DFT results

GGA-PBEsol predicts that Mn2IrPd (C2/m) (-1% biaxial strain in the (001) plane) has a D(E) averaged from about 0.4 eV below to about 0.4 eV above EF of 1.015 states/eV per atom, a highest spin moment of any atom of 2.912 Bohr magnetons, an E_strained − E_unstrained of 2.596 meV per atom and a mean biaxial stress (tension positive) of -3.058 GPa.
DFT-LDA gives rhombohedral Ge₃C (R3m) (P = 4 GPa) an average volume per atom of 16 Å³/atom.
GGA-PBEsol gives orthorhombic Nb₃VO₈ (C222) an average volume per atom of 11 Å³/atom.
GGA-PBEsol predicts that monoclinic Ag₂In₂Sb (Cm) has an average Sb-site bond length (11 nearest neighbors) of 3.136 Å.
GGA-PBE predicts that monoclinic Cd₃Ga₂SnO₈ (Cm) (+1% (100) biaxial strain) has an electron effective mass m* of 0.13 m0.
GGA-PBE predicts that t-zirconium oxide ([110]–[001] shear strain: +1.12%) (remark: doubtful) has a harmonic average of the effective mass of holes over crystal directions of 1.472 m0.
r²SCAN+D3(BJ) gives BaPbF4 (P4/nmm) a ΔEf of -3.4 eV atom⁻¹.
GGA-PBEsol gives Pb2HfSnO6 (P4/mmm) (at 20 GPa) (remark: doubtful) an electron effective mass m* of 0.25 m0.
SCAN predicts that orthorhombic AlGaPAs (Pmc2₁) (P = 2 GPa) (remark: doubtful: the k-points may have missed a band edge, or a crossing of bands) has a calculated band-gap energy of 1.4 eV.
GFN1-xTB (tight binding) predicts that TiMoSe4 (P-6m2) (-1.5% uniaxial strain along [0001]) (remark: doubtful: it relaxed to a cell whose proportions differ from the given one's by over 8%) has a D(E) averaged from about 0.2 eV below to about 0.2 eV above EF of 0.374 states/eV per atom, an E_strained − E_unstrained of 1.343 meV per atom and a σ (uniaxial, tension positive) of -1.308 GPa.
GGA-PBEsol gives trigonal Nb₂CN (P-3m1) (P-3m1 ordering, 8% unlike pairs) an average volume per atom of 11 Å³/atom.
GGA-PBEsol predicts that a 2D sheet of PtSSe (in-plane εxx = εyy = +2.4%) has an E_strained − E_unstrained of 13.42 meV per atom and an average in-plane stress σ2D (+ tensile, − compressive) of 2.333 N/m.
rigid-ion Morse (force field) gives BaSrCa2Ti4O12 (I4/mmm) (+1% biaxial strain in the (001) plane) an E_strained − E_unstrained of 1.930 meV per atom and a mean biaxial stress (tension positive) of 2.548 GPa.
GGA-PBE gives monoclinic SnTaSe₂Te₂ (Cm) (remark: doubtful: it includes the strain energy of another functional's geometry) a ΔEf of -0.3 eV atom⁻¹.
PBE+D3(BJ) predicts that orthorhombic Ti₂W₃ (Fmmm) (-2.25% biaxial strain parallel to (010), zero out-of-plane strain) has a D(E) averaged from about 0.2 eV below to about 0.2 eV above EF of 1.039 states/eV per atom, an E_strained − E_unstrained of 25.96 meV per atom and a mean biaxial stress (tension positive) of -12.54 GPa.
GGA-PBE predicts that cubic Ba₂PbTiO₆ (Fm-3m) has an average volume per atom of 15 Å³/atom.
GGA-PBEsol gives TiIrPd2Si4 (Pm) a cell length a of 5.191 Å, a b of 3.873 Å, a unit-cell parameter c of 6.146 Å, a mass density of 8.319 g/cm3, a mean nearest-neighbour (NN) spacing of 2.461 Å and a β angle of the conventional unit cell of 114.0 °.
HSE06@PBE predicts that tetragonal Na₂HgI₄ (I-4) (-2% (001) biaxial strain) has a calculated band-gap energy of 3.2 eV.
r²SCAN+rVV10 gives Ge2SbSe2I3 (Cmcm) an electron effective mass m* of 0.30 m0.
DFT-LDA predicts that trigonal ordered Cd₀.₅Hg₀.₅Te (P3m1) has an average volume per atom of 33 Å³/atom.
GGA-PBE predicts that HfZr3N4 (Cmmm) (-0.8% biaxial strain in the (010) plane) has a cell length a of 6.431 Å, a b of 9.194 Å, a unit-cell parameter c of 3.212 Å, a mass density of 8.888 g/cm3, a mean nearest-neighbour (NN) spacing of 2.262 Å and a minimum distance from Zr to its nearest neighbors of 2.273 Å.
MACE-MPA-0 (machine-learned potential) gives Na4CuPdF8 (P-1) (-1.6% biaxial strain in the (100) plane) an average volume per atom of 14 Å³/atom.
MACE-MPA-0 (machine-learned potential) gives SiO2 (Cmcm) an average volume per atom of 18 Å³/atom. As measured, SiO2 (P3221) has a volume of 12.56 Å³/atom (diffraction).
RPBE gives orthorhombic TiVO₄ (Cmmm) ([010] axis strained by -3%, remaining dimensions unchanged) a magnetic moment per atom of 0.2 μB per atom.
RPBE gives hexagonal LuYO₃ (P6₃/mmc) a calculated band-gap energy of 3.3 eV.
DFT-LDA predicts that β-lithium orthoarsenate ([001] axis strained uniaxially by -1.2%) has an electron effective mass m* of 0.60 m0.
PET-MAD-S 1.6 (machine-learned potential) gives NbAlB4 (Pmmm) (-1.2% biaxial strain in the (100) plane) an E_strained − E_unstrained of 4.315 meV per atom and a mean biaxial stress (tension positive) of -6.457 GPa.
PBE+D3(BJ) predicts that 1T-niobium(IV) telluride (P-3m1) ([1-100]–[0001] shear strain: +1.12%) has a softest optical mode frequency at q = 0 (negative if unstable) of 111.5 cm⁻¹.
GGA-PBE gives FeB-type titanium monosilicide a D(E) averaged from about 0.2 eV below to about 0.2 eV above EF of 0.314 states/eV per atom.
GFN1-xTB (tight binding) gives WSSe (P3m1) an average volume per atom of 18 Å³/atom.
r2SCAN meta-GGA predicts that orthorhombic IrCoPt₂O₆ (Cmmm) has a magnetic moment per atom of 0.3 μB per atom.
WC gives rhombohedral magnesium tin nitride (MgSnN₂) (R-3m) (remark: doubtful) a harmonic average of the effective mass of holes over crystal directions of 0.931 m0.